orthorhombic Bi<sub>2</sub>Se<sub>3</sub>, (001)-oriented surface, 11.4 Å film
functional: MACE-MPA-0 (machine-learned potential)
surface energy: 0.17 J/m²

In2AlNP2 (P3m1), (11-20) surface, 5.8 Å film
functional: HSE06
calculated band gap: 1.50 eV

ZrTa2Ga9 (C2/m)
functional: SevenNet-0 (machine-learned potential)
volume: 16.6 Å³ per atom

lithium aluminum oxide LiAlO<sub>2</sub> (P4<sub>1</sub>2<sub>1</sub>2)
functional: rigid-ion Morse (force field)
volume: 10.0 Å³ per atom
experimental value: volume 10.43 Å³/atom (345 K, diffraction)

manganese zinc sulfide MnZnS<sub>2</sub> (P3m1), (11-20)-oriented surface, 3.8 Å film
functional: PBEsol
remark: not the ground state
ionization potential: 5.22 eV

intermetallic Fe<sub>2</sub>CoPd (P4/mmm), (110)-oriented surface, 5.8 Å film
functional: PET-OMat-S (machine-learned potential)
surface energy: 2.00 J/m²

HgZn2SeTe2 (Imm2), (100) surface, 8.6 Å film
functional: PBE
calculated smallest direct gap: 1.234 eV

gold aluminum oxide AuAlO<sub>2</sub> (R-3m), neutral vacant Al site, 28-atom cell, from the pure elements
functional: PBEsol
defect formation energy: 7.74 eV

Ga<sub>3</sub>As<sub>2</sub>Sb (P3m1), (11-20)-oriented surface, 8.2 Å film
functional: PBEsol
mean distance to the nearest neighbour: 2.474 Å
distance between the film's outermost nuclei: 7.205 Å
shortest distance between two atoms: 2.429 Å

ordered GaTe<sub>0.5</sub>Se<sub>0.5</sub> (P3m1), two-dimensional (2D) nanosheet, 1 layer
functional: LDA
remark: doubtful
ionization potential: 5.46 eV

CuAu-ordered GaAs<sub>0.5</sub>Sb<sub>0.5</sub>, neutral vacant Ga site, 32-atom cell
functional: r2SCAN
mean outward shift of the defect site's first shell of neighbours: -0.273 Å
largest shift of a host atom: 0.467 Å

cesium oxide Cs<sub>2</sub>O (R-3m), (11-20)-oriented surface, 10.6 Å film
functional: PBE
electron affinity: 1.57 eV
experimental value: Cs2O (R-3m): electron affinity 0.6 eV